Formula  Symmetry  Case  Functional  Remark  Static dielectric constant  observed
c-sodium thioantimonate  -  +1% uniaxial deformation along [111]  GGA-PBEsol  -  12.9  -
Ba2 Ge1 O6 Zr1  No. 225  -  GGA-PBEsol  -  25.0  -
In2GaAl2P5  R3m  -  GGA-PBEsol  doubtful  12.3  -
N3 Sc2 Y1  No. 63  -  r²SCAN  doubtful  86.9  -
zinc-blende scandium nitride  -  -  GGA-PBEsol  -  13.2  ScN (Fm-3m): static permittivity 29.5 (film, spectroscopic ellipsometry)
zinc-blende gallium phosphide  No. 216  -  GGA-PBE  -  12.9  static permittivity 11.1 (zincblende, 300 K)
half-Heusler TiNiGe  No. 216  -  GGA-PBEsol  -  27.8  -
Al2S3  Cc  -  GGA-PBEsol  -  9.4  -
zinc-blende aluminum phosphide  -  -  GGA-PBEsol  -  10.5  static permittivity 9.8 (zincblende, 298 K)
As1 Br1 Na1 Y1  No. 160  -2% (0001) biaxial strain  LDA  -  13.9  -
BYNO  No. 225  -  GGA-PBE  -  80.0  static permittivity 29 (ceramic, 300 K, at 4.9 GHz)
Ge2 Hf1 O8 Sn1  No. 35  under biaxial strain of +2.25% in the (001) plane, other dimensions fixed  GGA-PBEsol  -  21.9  -
zirconia  No. 29  -1% (100) biaxial strain  GGA-PBEsol  -  24.9  unstrained ZrO2 (phase not stated): static permittivity 25 (approximate value)
hexagonal lithium phosphide  -  -  GGA-PBE  -  11.9  -
diamond (carbon)  -  under biaxial strain of -1.5% in the (001) plane, other dimensions fixed  GGA-PBE  -  5.8  unstrained C (diamond, Fd-3m): static permittivity 5.7 (dc)
ordered Sn0.25Si0.75C  No. 215  -  LDA  -  11.5  -
wurtzite gallium nitride  -  -  PW91  -  10.8  static permittivity 9 (hexagonal, 298 K)
Mg4SnSiO8  P3m1  +1.5% uniaxial strain along [0001]  GGA-PBEsol  -  11.4  -
Al5As4Sb  I-4m2  +0.5% biaxial strain in the (001) plane  GGA-PBEsol  doubtful  12.2  -
cubic rubidium selenide  -  under biaxial strain of +2.4% in the (110) plane, other dimensions fixed  r²SCAN+D3(BJ)-ATM  -  6.0  -
Hf1 O8 Si2 Sn1  No. 119  -  GGA-PBE  -  12.4  -
Se2 Sr1  No. 140  at the lattice parameters of SrS2  GGA-PBEsol  doubtful  11.3  -
ordered In0.2Ga0.6Al0.2P  No. 160  -  GGA-PBEsol  doubtful  12.5  -
ScHF2  P4/mmm  -  LDA  -  9.4  -